DFT results

formula	space group	system	lab value	functional	result
LaBeI	P-3m1, no. 164	-	-	PBE	density ρ 4.70 g/cm3; energy above the lowest-energy combination of other phases 125 meV/atom; cohesive energy 3.73 eV/atom; total DOS at the Fermi energy 0.40 per eV per atom
ZrTiO4	Pca2_1, no. 29	-	ZrTiO4 (alloy, Pbcn): band gap 3.65 eV (diffuse reflectance at room temperature)	HSE06	calculated bandgap 4.6 eV
Rb2(IO3)(NO3)	Cm, no. 8	wavelength: 800	-	at 800 nm, r2SCAN carried to HSE06's gap by Miller's rule	highest phase-matchable effective SHG coefficient at 800 nm 5.48 pm/V; nonlinear optical figure of merit d²/n³ for phase matching at 800 nm 5.87 pm²/V²; NLO coefficient d (powder average, λ = 800 nm) 5.65 pm/V; maximum second-order NLO coefficient d with the second harmonic co-polarized with the 800 nm pump 9.38 pm/V
Ba3Mn2Cd4Sb6	P-3m1	-	-	r2SCAN+rVV10	site magnetic moment (max.) 4.30 μB; saturation magnetic polarisation Js 0.00 T; FM stabilisation energy against the most favourable competing order -176 meV per magnetic atom